C12H14Cl4N2O2U (P-1): calculated and measured properties

### Volume
| source | value | notes |
|---|---|---|
| r2SCAN+rVV10 | 11.9 Å³/atom | calculated |
| experiment | 12.52 Å³/atom | 298 K, diffraction |